Calculated properties

We ran PET-OMAD-S+D3(BJ) (machine-learned potential) on Bi2SbTe3 in P3m1 (+1% biaxial strain in the (0001) plane) and found that its average volume per atom is 31.0 Å³/atom.
When CdZnSeTe in Pmm2, orthorhombic is calculated with GGA-PBE, the density is 5.391 g/cm3, the mean NN distance is 2.612 Å, the lattice parameter along the a axis is 4.341 Å, the unit-cell parameter b is 4.389 Å, the c is 6.214 Å and the mean bond length between the Zn site and its 4 nearest neighbours is 2.604 Å.
We ran r2SCAN+D3(BJ) on AuTeI in P2<sub>1</sub>/c, monoclinic and found that its lattice parameter along the a axis is 7.302 Å, its unit-cell parameter b is 7.704 Å, its c is 7.311 Å, its density is 7.574 g/cm3, its mean NN distance is 2.665 Å and its interaxial angle β in the conventional cell is 105.7 deg. Experimentally, it has a = 7.313, b = 7.624, c = 7.255 Å (crystal structure determination, on the paper's own axes).
When PtNiF<sub>6</sub> in R-3, rhombohedral is calculated with DFT-LDA, the average volume per atom is 11.0 Å³/atom. In experiments on PtNiF6 (R-3), the volume is 12.00 Å³/atom (diffraction).
We ran HSE06@PBE on a sheet of InS and found that its computed E<sub>g</sub> is 2.76 eV.
We ran GGA-PBEsol on Ga<sub>3</sub>PAsSb in P3m1, trigonal (in the In<sub>3</sub>PAsSb lattice) and found that its mean NN distance is 2.604 Å and its mean bond length between the Ga site and its 4 nearest neighbours is 2.672 Å.
When Sn<sub>4</sub>Cu<sub>2</sub>AuCo in P2/m, monoclinic ((001) in-plane biaxial strain of -2%) is calculated with GGA-PBEsol, the lattice parameter along the a axis is 5.072 Å, the unit-cell parameter b is 4.007 Å, the c is 7.259 Å, the density is 9.653 g/cm3, the mean NN distance is 2.577 Å and the minimum first-shell distance around Au is 2.536 Å.
We ran Stillinger-Weber (force field) on HgCd<sub>3</sub>Se<sub>4</sub> in P-43m, cubic and found that its speed of sound (longitudinal, polycrystalline) is 3.760 km s⁻¹, its transverse acoustic velocity v<sub>T</sub> in polycrystalline form is 2.088 km s⁻¹ and its θ<sub>D</sub>^el is 228.6 K.